crystal	space group	system	method	remark	result	measured
MgZnO2	P-4m2	+2% biaxial strain in the (100) plane	PBE0@PBE	-	calculated minimum direct band gap 4.288 eV	MgZnO2 (alloy, P63mc): band gap = 4.5 eV (film)
rock-salt LaP	Fm-3m	at 8 GPa	MACE-MPA-0 (machine-learned potential)	-	volume per atom 25 A^3/atom	LaP (Fm-3m) at ambient pressure: volume = 27.18 Å³/atom (diffraction)
zincblende beryllium selenide	-	biaxially strained by -0.75% in the (001) plane	HSE06@PBE	-	calculated minimum direct band gap 5.546 eV	unstrained BeSe (zincblende, F-43m): smallest direct gap = 5.5 eV (direct gap at zone centre)
omega-phase titanium	-	-	r²SCAN	-	volume per atom 17 A^3/atom	Ti (P63/mmc): volume = 17.66 Å³/atom (diffraction)
vanadium monoselenide	P6$_{3}$/mmc	-	GGA-PBE	not the ground state	D(E) averaged from about 0.2 eV below to about 0.2 eV above E$_{F}$ 0.752 states/eV per atom; mean Fermi velocity ⟨v$_{F}$⟩ 2.729 10⁵ m/s; spin polarization around the Fermi energy 51.72 %; maximum local spin moment 2.038 Bohr magnetons	-
β-tin	-	under an applied pressure of 3 GPa	GGA-PBEsol	without LO-TO splitting	maximum zone-center phonon frequency (no LO-TO splitting) 147 1/cm	Sn (beta-Sn, body-centred tetragonal, I41/amd) at ambient pressure: highest zone-centre phonon = 125.1 cm⁻¹ (300 K, Raman scattering)
GaB$_{3}$P$_{4}$	P$\bar{4}$3m	-	r2SCAN+D3(BJ)	-	enthalpy of formation -0.3 eV atom⁻¹	-
MgZn$_{2}$S$_{3}$	P3m1	-	WC	-	calculated minimum direct band gap 2.224 eV	-
V$_{2}$TlS$_{2}$	I4/mmm	-	PET-OMAD-S (machine-learned potential)	-	lowest Γ-point phonon frequency excluding acoustic modes (imaginary reported as negative) 41.21 1/cm	-
potassium chloride	-	under an applied pressure of 8 GPa	r2SCAN+D3(BJ)	-	calculated energy gap 6.6 eV	KCl (rocksalt, Fm-3m) at ambient pressure: band gap = 8.6 eV (80 K, direct, Γ15(3/2)-Γ1 interband threshold, optical absorption)
AuAlGa	F$\bar{4}$3m	1:1 superlattice	PET-OMAD-S (machine-learned potential)	-	θ$_{D}$ from elastic constants 190.1 K	-
GaAlAs$_{2}$	P3m1	under an applied pressure of 2 GPa	PET-OMat-S+D3(BJ) (machine-learned potential)	-	average lattice thermal conductivity at 300 K 34.77 W/mK; lattice contribution to the thermal conductivity normal to the c axis at 300 K 36.73 W/mK; c-axis phonon thermal conductivity κ$_{ph}$ at T = 300 K 30.84 W/mK; mean phonon thermal conductivity κ$_{ph}$ at 300 K, excluding phonon-isotope scattering 35.23 W/mK	Al0.5Ga0.5As (alloy, F-43m) at ambient pressure: thermal conductivity = 11 W/(m K) (alloy)
GaBAs2	R3m	-2.25% biaxial strain in the (0001) plane	PBE0	-	calculated minimum direct band gap 2.005 eV	-
Mg3PbS4	Pm-3m	-	GGA-PBEsol	-	D(E) averaged from about 0.4 eV below to about 0.4 eV above E$_{F}$ 0.038 states/eV per atom; isotropic shear modulus μ (Hill approximation) 42.96 GPa; E$_{VRH}$ 106.9 GPa; max. Γ phonon freq. (computed cell) 257.8 1/cm; ΔE$_{mix}$ vs. Fm$\bar{3}$m PbS and Fm$\bar{3}$m MgS 149.7 meV/atom; VRH Poisson's ratio 0.244	-
B3 zinc oxide	-	-	GGA-PBEsol	-	harmonic average of the effective mass of holes over crystal directions 0.346 m_0; isotropic shear modulus μ (Hill approximation) 38.82 GPa; E$_{VRH}$ 107.0 GPa; single-crystal elastic constant C11 171.9 GPa; single-crystal elastic constant C12 134.4 GPa	ZnO (P63mc): Young's modulus = 123 GPa; ZnO (wurtzite, P63mc): hole mass = 0.59 m_e (single value), shear modulus = 45 GPa
Ga$_{2}$PAs	R$\bar{3}$m	keeping the Al$_{2}$PAs lattice	PET-OMat-S (machine-learned potential)	-	isotropic shear modulus μ (Hill approximation) 31.25 GPa; E$_{VRH}$ 84.96 GPa; single-crystal elastic constant C11 143.7 GPa; single-crystal elastic constant C12 70.08 GPa; single-crystal elastic constant C13 89.71 GPa; single-crystal elastic constant C33 120.6 GPa	-
fluorite-type strontium chloride	-	-	LDA	-	volume per atom 26 A^3/atom	volume = 28.23 Å³/atom (diffraction)
Hf$_{2}$Pd	I4/mmm	-	GGA-PBEsol	-	ρλ figure of merit for basal-plane transport 12.09 10⁻¹⁶ Ω m²; ρλ along the c-axis 12.35 10⁻¹⁶ Ω m²	-
TiNbN$_{2}$	P$\bar{6}$m2	-	r²SCAN	-	enthalpy of formation -1.5 eV atom⁻¹	-
3R-copper indium oxide	-	-	GGA-PBEsol	-	single-crystal elastic constant C33 336.6 GPa; single-crystal elastic constant C44 17.56 GPa; VRH Poisson's ratio 0.376; longitudinal sound speed in the polycrystalline material 5.370 km s⁻¹; transverse wave speed c$_{T}$ in a polycrystalline solid 2.394 km s⁻¹; θ$_{D}$ from elastic constants 336.1 K	-
B2 AuZn	Pm$\bar{3}$m	-	GGA-PBEsol	-	B$_{0}$ 146 GPa	bulk modulus = 131.5 GPa (single crystal, from measured elastic constants)
Ta$_{2}$RuAl	I4/mmm	-	GGA-PBEsol	-	ρλ figure of merit for basal-plane transport 6.900 10⁻¹⁶ Ω m²; ρλ along the c-axis 8.872 10⁻¹⁶ Ω m²	-
titanium carbide	Fm$\bar{3}$m	keeping the ZrC lattice	LDA+SOC	-	D(E) averaged from about 0.2 eV below to about 0.2 eV above E$_{F}$ 0.185 states/eV per atom; mean Fermi velocity ⟨v$_{F}$⟩ 5.021 10⁵ m/s	-
Nowotny–Juza lithium zinc nitride	-	biaxially strained by -1.5% in the (111) plane	PET-OMAD-S+D3(BJ) (machine-learned potential)	-	E(ε) − E(0) 3.649 meV/atom; average in-plane stress (tensile positive) -4.407 GPa	-
BaIr2P2	I4/mmm	-	GGA-PBEsol	-	B$_{0}$ 110 GPa	-
hexagonal lanthanum oxysulfide	-	+4.5% biaxial (0001) strain at constant perpendicular cell length	GGA-PBE	-	calculated minimum direct band gap 3.194 eV	-
AlIrAgCu	P3m1	-	PET-MAD-S 1.6 (machine-learned potential)	-	enthalpy of formation -0.1 eV atom⁻¹	-
bcc barium	-	under an applied pressure of 1.5 GPa	GGA-PBEsol	-	D(E) averaged from about 0.2 eV below to about 0.2 eV above E$_{F}$ 1.165 states/eV per atom; mean Fermi velocity ⟨v$_{F}$⟩ 4.246 10⁵ m/s; direction-averaged Drude plasma frequency 3.522 eV; direction-averaged ρλ 18.55 10⁻¹⁶ Ω m²	-
Sr$_{4}$TeS$_{3}$	Pm$\bar{3}$m	-	SCAN	-	conduction-band effective mass 0.39 m_0	-
rocksalt strontium sulfide	-	-	PET-MAD-S 1.6 (machine-learned potential)	-	average lattice thermal conductivity at 300 K 14.29 W/mK; mean phonon thermal conductivity κ$_{ph}$ at 300 K, excluding phonon-isotope scattering 14.39 W/mK	-
VZr$_{2}$N$_{3}$	I4/mmm	keeping the HfZr$_{2}$N$_{3}$ lattice	r²SCAN	-	D(E) averaged from about 0.2 eV below to about 0.2 eV above E$_{F}$ 0.367 states/eV per atom; spin polarization around the Fermi energy 41.10 %; maximum local spin moment 2.148 Bohr magnetons	-
B2 RhY	Pm$\bar{3}$m	-	GGA-PBEsol	without LO-TO splitting	maximum zone-center phonon frequency (no LO-TO splitting) 146 1/cm	-